## MnCo3Al2 in P-3m1, -1.5% uniaxial strain along [0001]
PBEsol results
near-Fermi-level density of states (DOS, window half-width ≈ 0.4 eV): 0.594 states/eV per atom
spin polarization P close to the Fermi level: 57.81 %
largest local magnetic moment (spin contribution): 2.672 μB
strain energy: 3.087 meV atom⁻¹
uniaxial normal stress (compression negative): -5.991 GPa

## orthorhombic ordered ZnSe0.5S0.5 in #26
evGW0@r2SCAN results
threshold energy for strong absorption (10 per micrometer): 4.549 eV
reflectance at 589 nm: 16.99 %
refractive index at 589 nm: 2.403
absorption index k at 589 nm: 0.000
refractive index at 193 nm: 3.058
absorption index k at 193 nm: 1.727

## monoclinic Ta2Ru3CrN6 in #12
BEEF-vdW results
near-Fermi-level density of states (DOS, window half-width ≈ 0.4 eV): 0.778 states/eV per atom

## orthorhombic Zr8Cu4Zn3Hg in #71
PBEsol results
ρ_calc: 8.123 g/cc
average nearest-neighbor distance: 2.829 Å
cell length a: 6.368 Å
lattice constant b: 7.706 Å
c lattice constant: 11.50 Å
average distance from the Cu site to its 12 nearest neighbors: 2.933 Å

## ZrCrIr6 in P4/mmm
r2SCAN+SOC results
near-Fermi-level density of states (DOS, window half-width ≈ 0.2 eV): 0.747 states/eV per atom
largest local magnetic moment (spin contribution): 2.407 μB
maximum magnitude of the site-projected orbital moment: 0.054 μB

## fluorite-type MgH2
PBEsol results
bulk modulus B: 62 GPa
lab value: MgH2 (PbO2 type): bulk modulus = 44 GPa

## WTi2S4Se2 in P-6m2
rev-vdW-DF2 results
V/N: 19.9 Å3/atom

## Rb2CdGeSe4 in I-4
LAK results
threshold energy for strong absorption (10 per micrometer): 2.957 eV
reflectance at 589 nm: 17.71 %
refractive index at 589 nm: 2.454
absorption index k at 589 nm: 0.001
refractive index at 193 nm: 1.871
absorption index k at 193 nm: 1.380

## triclinic C6H4F4Br2P2 in #2, at 3 GPa
r2SCAN+D3(BJ) results
theoretical band-gap energy: 2.54 eV

## tetragonal CaCo2Ge2 in #139
HSE06 results
remark: doubtful: it includes the strain energy of another functional's geometry
formation energy: -0.25 eV atom⁻¹

## monoclinic Cr2W5 in #12, biaxial ε_∥ = -2.4%, (010) plane
PBEsol+DMFT results
largest long-lived d-shell local moment in the paramagnetic state: 0.154 μB
largest instantaneous d-shell magnetic moment: 1.846 μB
quasi-particle mass in units of the bare band mass: 1.097

## trigonal Nb10Pb7 in #162
r2SCAN results
bulk modulus B: 111 GPa

## In2Cu in P-3m1
LDA results
near-Fermi-level density of states (DOS, window half-width ≈ 0.2 eV): 0.360 states/eV per atom

## trigonal Sr2In6Sn in #164
HSE06 results
polycrystalline shear modulus in the Voigt-Reuss-Hill approximation: 17.75 GPa
Young's modulus E in the Hill approximation: 46.21 GPa
single-crystal elastic constant C11: 63.86 GPa
single-crystal elastic constant C12: 27.05 GPa
single-crystal elastic constant C13: 25.87 GPa
single-crystal elastic constant C33: 64.14 GPa

## VIrCoGa in F-43m
r2SCAN results
formation energy: -0.50 eV atom⁻¹

## Ge4Se3Te in Pm, -0.8% uniaxial strain along [010]
rev-vdW-DF2 results
harmonic average of the effective mass of holes over crystal directions: 0.320 mₑ
strain energy: 0.228 meV atom⁻¹
uniaxial normal stress (compression negative): -0.382 GPa

## Pt5Zn3 in Cmmm, +2% uniaxial strain along [001], other dimensions held
r2SCAN results
average nearest-neighbor distance: 2.681 Å
shortest Pt–neighbor distance in the first coordination shell: 2.627 Å
longest Pt bond length in the first coordination shell: 2.862 Å

## ZrSe2O6 in P-3m1, +3% biaxial strain in the (0001) plane, other dimensions held
LDA results
theoretical min. direct gap: 3.575 eV

## trigonal Rh3NiGa2 in #164, -2% uniaxial deformation along [1-100]
r2SCAN results
mean transverse normal strain: 0.724 %

## tetragonal La3Ni2O6 in #139
BEEF-vdW results
near-Fermi-level density of states (DOS, window half-width ≈ 0.4 eV): 0.477 states/eV per atom

## phenanthrene (C14H10), at 2 GPa
r2SCAN+D3(BJ) results
V/N: 8.4 Å3/atom
lab value: C14H10 (P21) at ambient pressure: volume = 10.09 Å³/atom (diffraction)

## tetragonal Sc4Zr2Al2SiC in #139, uniaxially strained by -3.6% along [100], zero transverse strain
PET-OMat-S (machine-learned potential) results
strain energy: 13.73 meV atom⁻¹
uniaxial normal stress (compression negative): -6.044 GPa

## trigonal Re3Si2Te6 in #163
PET-OMat-S (machine-learned potential) results
single-crystal elastic constant C44: 50.90 GPa
isotropic Poisson ratio (VRH): 0.330
longitudinal wave velocity of the polycrystalline aggregate: 3.711 km s⁻¹
isotropic aggregate V_S: 1.870 km s⁻¹
Debye temperature Θ_D from the average sound velocity: 217.4 K

## tetragonal V8N in #136
PET-OMat-S (machine-learned potential) results
polycrystalline shear modulus in the Voigt-Reuss-Hill approximation: 56.26 GPa
Young's modulus E in the Hill approximation: 153.7 GPa
single-crystal elastic constant C11: 261.0 GPa
single-crystal elastic constant C12: 170.1 GPa
single-crystal elastic constant C13: 139.4 GPa
single-crystal elastic constant C33: 306.6 GPa

## orthorhombic SrCaPb2Se4 in #74
PBEsol results
theoretical min. direct gap: 1.740 eV

## orthorhombic Ag4MnNiGe2S8 in #38
PET-OMat-S (machine-learned potential) results
remark: without LO-TO splitting
highest phonon wavenumber at q = 0 (without LO–TO splitting): 333 cm-1

## hexagonal TaRuCo in #194
PET-OMat-S (machine-learned potential) results
formation energy: -0.27 eV atom⁻¹

## Ti2N2O in Cmc21
HSE06 results
theoretical band-gap energy: 3.26 eV

## Hf2GaC in R3m, at 6 GPa
SCAN+rVV10 results
remark: doubtful: the average over energy may be far from the value at the Fermi level itself, and can even change the other way
near-Fermi-level density of states (DOS, window half-width ≈ 0.2 eV): 0.248 states/eV per atom

## tetragonal Ir8Co in #139
GFN1-xTB (tight binding) results
lowest zone-center optical phonon frequency (negative if imaginary): 50.03 cm-1

## monoclinic Rb2SrSn2S4 in #12
PET-OMAD-S (machine-learned potential) results
V/N: 29.5 Å3/atom

## tetragonal ScRuZn5 in #123
MS-PBEl results
remark: doubtful: the differences between the cells may be largely numerical noise or rounding
V/N: 16.8 Å3/atom